DFT results

At the PBEsol level, silver nitrate in No. 161 shows a lattice parameter a of 5.091 Å and a lattice parameter c of 16.98 Å. In experiments on it, a = 5.16, c = 16.58 Å (diffraction structure determination).